With MACE-MPA-0 (machine-learned potential), we obtain for In3AlO6 (P-6m2) a G_VRH of 62.46 GPa, a Young's modulus E in the Hill approximation of 166.2 GPa, a stiffness matrix element C11 of 246.0 GPa, a stiffness matrix element C12 of 155.3 GPa, a stiffness matrix element C13 of 105.5 GPa and a stiffness matrix element C33 of 249.0 GPa.
With PET-OMAD-S (machine-learned potential), we obtain for orthorhombic CsMgZn3As3 (Pmm2) a frequency of the lowest Γ-point optical mode (negative values denote imaginary frequencies) of 44.75 1/cm.
With r2SCAN+SOC, we obtain for L12 Mn3Ge a DOS within ~0.2 eV of E_F of 0.613 states/eV per atom, a maximum spin magnetic moment on a single atom of 3.192 Bohr magnetons and a maximum absolute site-resolved orbital moment m_orb of 0.003 Bohr magnetons. In experiments on it, the ordered moment is 0.87 μB (powder, for Mn, saturation magnetisation per Mn).
Calculations on tetragonal Cd3Cu (P4/mmm) with MS0 (remark: doubtful) yield a DOS within ~0.2 eV of E_F of 0.311 states/eV per atom and an average Fermi velocity of 10.62 10⁵ m/s.
With DFT-PBEsol, we obtain for trigonal YPd2ZnGa2 (P-3m1) an average volume per atom of 17.1 Å3/atom.
Calculations on L12 FePd3 (Pm-3m) with DFT (LDA) (remark: doubtful) yield an average Fermi velocity of 2.452 10⁵ m/s.
Calculations on monoclinic palladium diselenide (P21/c) (at 3 GPa) with vdW-DF3-opt2 (remark: without LO-TO splitting) yield a highest-frequency Γ mode without LO–TO splitting of 225 1/cm. Experimentally, PdSe2 (orthorhombic puckered pentagonal layered, Pbca) at ambient pressure has a highest zone-centre phonon of 271.5 cm⁻¹ (300 K, Raman).
With PET-OMat-S (machine-learned potential), we obtain for triclinic Mn3HgTe4 (P1) an average volume per atom of 33.2 Å3/atom.
With DFT (LDA), we obtain for CsBe4P3 (P4/mmm) (+1% uniaxial strain along [100]) a theoretical band gap of 0.76 eV.
Calculations on hexagonal rhenium trioxide (P6322) with MS1 yield a DOS within ~0.4 eV of E_F of 0.266 states/eV per atom and an energy difference ΔE with respect to the Pm-3m phase of 86.85 meV atom⁻¹.
With PET-OMAD-S (machine-learned potential), we obtain for monoclinic BaAs3 (C2/m) (-0.8% biaxial strain in the (001) plane) a frequency of the lowest Γ-point optical mode (negative values denote imaginary frequencies) of 35.18 1/cm.
Calculations on orthorhombic K2Cu2SSe (Amm2) with DFT-PBEsol yield an average volume per atom of 28.0 Å3/atom.
Calculations on monoclinic AuGa2AlSb4 (C2/m) with MACE-MPA-0 (machine-learned potential) yield an average volume per atom of 24.7 Å3/atom.
With TM, we obtain for monoclinic Y6Si3Te2S (C2/m) a DOS within ~0.4 eV of E_F of 0.300 states/eV per atom.
Calculations on Cu4AlGaS6 (Cm) (+1.2% biaxial strain in the (001) plane) with DFT-r2SCAN yield a maximum distance from Al to its first-shell neighbors of 2.296 Å and an ε_zz (z normal to the (001) plane) of -0.902 %.
Calculations on rhombohedral Cd3Be2Se2Te3 (R3m) with PET-OMAD-S (machine-learned potential) yield a bulk modulus B of 49 GPa.
With DFT-HSE06, we obtain for MnSiO3 (R-3) (-0.8% biaxial strain in the (0001) plane) a theoretical E_g^dir of 5.507 eV, a maximum spin magnetic moment on a single atom of 4.308 Bohr magnetons, a strain energy of 1.912 meV atom⁻¹ and an average in-plane stress (tensile positive) of -4.080 GPa.
With DFT-r2SCAN, we obtain for YBiO2S (P3m1) (on the lattice of LaBiO2S) (remark: without LO-TO splitting) a highest-frequency Γ mode without LO–TO splitting of 407 1/cm.
With PBEsol+D3, we obtain for monoclinic Sr4Zn2SbAsBi2 (Cm) (remark: doubtful: it includes the strain energy of another functional's geometry) a formation energy of -0.78 eV atom⁻¹.
Calculations on CsRb5Cl2Br4 (C2/m) with HSE12 yield an electron effective mass m* of 0.39 m₀.
With DFT-r2SCAN, we obtain for rhombohedral LaZrN2 (R-3m) a formation energy of -1.77 eV atom⁻¹.
Calculations on tetragonal Ti2Sn (I4/mmm) with r2SCAN+SOC yield an average volume per atom of 18.2 Å3/atom. As measured, Ti2Sn (P63/mmc) has a volume of 17.81 Å³/atom (diffraction).
With rSCAN, we obtain for rhombohedral NaAsSe2 (R-3m) a theoretical band gap of 0.97 eV. In the lab, NaAsSe2 (Pc) shows an optical gap of 1.87 eV (roughly, from a Tauc plot that assumes a direct gap, at room temperature, by diffuse reflectance, on a powder).
Calculations on rhombohedral ZnPbF6 (R-3) (+3% uniaxial strain along [1-100]) with MACE-MPA-0 (machine-learned potential) (remark: without LO-TO splitting) yield a highest-frequency Γ mode without LO–TO splitting of 499 1/cm.
Calculations on trigonal Hg2Cd4SeTe5 (P3m1) with DFT-PBEsol yield a formation energy of -0.32 eV atom⁻¹.
With DFT-r2SCAN, we obtain for AgGaGeSe4 (I-4) (+1.2% uniaxial strain along [100]) a cell length c of 10.42 Å, a volumetric mass density of 5.242 g/cm³, a mean nearest-neighbour (NN) spacing of 2.427 Å, a d_min(Ag–first shell) of 2.657 Å, a maximum distance from Ag to its first-shell neighbors of 2.659 Å and an average Poisson strain of -0.367 %. When unstrained AgGaGeSe4 (tetragonal, I-42d) is measured, the density is 5.389 g/cm³ (calculated from X-ray cell).
Calculations on Al2RuGa3 (R-3m) with DFT-HSE06 (remark: doubtful: it includes the strain energy of another functional's geometry) yield a formation energy of -0.10 eV atom⁻¹.
Calculations on tetragonal InAl2P3 (I-4m2) with DFT-PBEsol yield an average volume per atom of 22.0 Å3/atom.
With vdW-DF2, we obtain for tetragonal TiPtAu (P4/nmm) an average volume per atom of 18.1 Å3/atom.
Calculations on trigonal SnSi7 (P3m1) (+2.4% biaxial strain in the (0001) plane) with MS-B86bl yield a strain energy of 14.74 meV atom⁻¹ and an average in-plane stress (tensile positive) of 4.478 GPa.
Calculations on trigonal La2H2ClI3 (P3m1) with PET-OMat-S+D3(BJ) (machine-learned potential) yield a frequency of the lowest Γ-point optical mode (negative values denote imaginary frequencies) of 19.96 1/cm.
With DFT (LDA), we obtain for rhombohedral Y3Tl3ZrTe8 (R-3m) (remark: doubtful: it includes the strain energy of another functional's geometry) a formation energy of -0.94 eV atom⁻¹.